Calculated properties

## Zr3S2Se2Te2 (P3m1)
rVV10 results
remark: without LO-TO splitting
highest phonon wavenumber at q = 0 (without LO–TO splitting): 286 cm-1

## ZrVS3Se (P3m1)
r²SCAN+rVV10 results
remark: without LO-TO splitting
highest phonon wavenumber at q = 0 (without LO–TO splitting): 370 cm-1

## chalcopyrite cadmium germanium diarsenide
r²SCAN results
remark: without LO-TO splitting
highest phonon wavenumber at q = 0 (without LO–TO splitting): 262 cm-1
experiment: highest zone-centre phonon = 274 cm⁻¹ (at room temperature, by Raman scattering, on a slice of an ingot)

## Mg2B (P-3m1)
SevenNet-0 (machine-learned potential) results
remark: without LO-TO splitting
highest phonon wavenumber at q = 0 (without LO–TO splitting): 572 cm-1

## B2 AuMg (Pm-3m), +2.25% biaxial strain in the (001) plane
MACE-MPA-0 (machine-learned potential) results
remark: without LO-TO splitting
highest phonon wavenumber at q = 0 (without LO–TO splitting): 178 cm-1

## niobium(II) sulfide (P-6m2), (10-10) biaxial strain, ε = +1%
HSE results
remark: without LO-TO splitting
highest phonon wavenumber at q = 0 (without LO–TO splitting): 371 cm-1

## Ga2InP3 (I-4m2)
GGA-PBEsol results
remark: without LO-TO splitting
highest phonon wavenumber at q = 0 (without LO–TO splitting): 357 cm-1

## anti-CdI2-type Ti2O (P-3m1)
PET-MAD-S 1.6 (machine-learned potential) results
remark: without LO-TO splitting
highest phonon wavenumber at q = 0 (without LO–TO splitting): 470 cm-1

## GaNaCs2H6 (Fm-3m), cell parameters taken from Cs2NaInH6
r²SCAN results
remark: without LO-TO splitting
highest phonon wavenumber at q = 0 (without LO–TO splitting): 1328 cm-1

## Ge5SSe2Te2 (Cm)
GGA-PBEsol results
remark: without LO-TO splitting
highest phonon wavenumber at q = 0 (without LO–TO splitting): 235 cm-1

## YCa2SbO6 (R3)
r²SCAN results
remark: without LO-TO splitting
highest phonon wavenumber at q = 0 (without LO–TO splitting): 725 cm-1

## Al2HgSe2Te2 (C2)
PET-OMat-S (machine-learned potential) results
remark: without LO-TO splitting
highest phonon wavenumber at q = 0 (without LO–TO splitting): 347 cm-1

## ordered Ge0.625Sn0.375 (P-4m2)
r²SCAN results
remark: without LO-TO splitting
highest phonon wavenumber at q = 0 (without LO–TO splitting): 261 cm-1

## CdTl2GeS4 (I-42m)
GGA-PBEsol results
remark: without LO-TO splitting
highest phonon wavenumber at q = 0 (without LO–TO splitting): 370 cm-1

## Mg2STe (P3m1), -1% uniaxial strain along [0001]
HSE results
remark: without LO-TO splitting
highest phonon wavenumber at q = 0 (without LO–TO splitting): 371 cm-1

## Al3PSb2 (Imm2), (001) biaxial strain, ε = +3%
GGA-PBEsol results
remark: without LO-TO splitting
highest phonon wavenumber at q = 0 (without LO–TO splitting): 397 cm-1